Computed values

formula  space group  case  functional  remark  result  measured
InSn  C2/m  (010) surface, 8.5 Å film  GGA-PBEsol  -  surface energy γ 0.52 J/m^2  -
Cr2SSeTe4V  -  Cr_Te[0] center (site 2 of 4) in a sheet, simulation box of 27 atoms  r²SCAN  not the ground state; doubtful  workfunction 4.95 eV  -
Mg3Zn2HgO6  C2  (100) surface, 4.9 Å film  r²SCAN+SOC  doubtful: it includes the strain energy of another functional's geometry  surface energy γ 1.25 J/m^2  -
WHfS4  Imma  -  PET-OMAD-S (machine-learned potential)  -  V/N 18.9 Å^3/atom  -
tetragonal Mg2N4SiSn  No. 82  (100) surface, film thickness 11.8 Å  SCAN  -  workfunction 5.46 eV  -
orthorhombic HfO4V  No. 65  (100) surface, film thickness 9.8 Å  LDA  doubtful: it includes the strain energy of another functional's geometry  surface energy γ 1.26 J/m^2  -
cubic Ru  No. 225  (111) surface, film thickness 10.9 Å  GGA-PBEsol  -  density of states within about 0.2 eV of the Fermi energy 1.232 states/eV per atom  -
WGe2  I4/mmm  Al substituting for Ge, 1 in 18  GGA-PBEsol  -  density of states within about 0.4 eV of the Fermi energy 0.275 states/eV per atom  -
trigonal S2Ti  No. 164  freestanding sheet, layer count 1  optB88-vdW  -  EA 5.80 eV  -
BPS4  I-4  (100) surface, 5.3 Å film  PW91  -  E_vac − E_VBM 5.93 eV  -
B2 CoAl  Pm-3m  (110) surface, 3.9 Å film  LDA  -  calculated bandgap energy 0.00 eV  bulk CoAl (Pm-3m): band gap = 0 eV (metallic, no gap)
monoclinic Al2As5Ga2In  No. 8  -  PET-MAD-S 1.6 (machine-learned potential)  -  V/N 23.9 Å^3/atom  -
C38-type AlGeMn  -  -  GGA-PBEsol  -  heat of formation -0.24 eV per atom  -
B11 ZrAg  P4/nmm  neutral Ag vacancy, 32-atom cell, Zr-rich  r²SCAN  -  ΔE_f 1.05 eV  -
rhombohedral CoGeLaMn  No. 160  -  GGA-PBEsol  -  density of states within about 0.4 eV of the Fermi energy 0.773 states/eV per atom; spin polarization P close to the Fermi level -6.46 %; largest on-site spin moment 2.227 μB  -
AlBN2  R3m  (11-20) surface, 8.6 Å film  GGA-PBE  -  E_vac − E_VBM 5.03 eV  -
CHf  -  thin film exposing the (001) face, t ≈ 12 Å, outermost Hf atoms replaced with V  GGA-PBE  -  workfunction 4.44 eV  -
cubic Se3Te  No. 229  -  r²SCAN  -  density of states within about 0.4 eV of the Fermi energy 0.539 states/eV per atom  -
In2Ga4N3As3  P3m1  -  GGA-PBE  -  heat of formation 0.03 eV per atom  -
rhombohedral AlGa2In2P5  No. 160  (11-20) surface, film thickness 6.0 Å  revPBE+D3(BJ)  -  EA 4.74 eV  -
4H-Ge  -  -  r²SCAN  -  lattice constant a 4.005 Å; c 13.13 Å  a = 3.99, c = 13.107 Å (4-layer polytype, powder X-ray diffraction refinement)
trigonal Ge2Si  No. 156  -  PBE0@PBE  -  calculated largest eigenvalue gap in the neighborhood of the Fermi level 1.604 eV; calculated energy gap between occupied and unoccupied states 1.604 eV  -
InGaAl2O6  R3  neutral Ga-on-Al antisite (site 2 of 2), 40-atom cell  GGA-PBEsol  -  average outward relaxation of the first-neighbor shell around the defect 0.057 Å; maximum atomic displacement in the host lattice 0.076 Å  -
hcp Zn  -  -  GGA-PBE  -  density of states within about 0.4 eV of the Fermi energy 0.212 states/eV per atom  -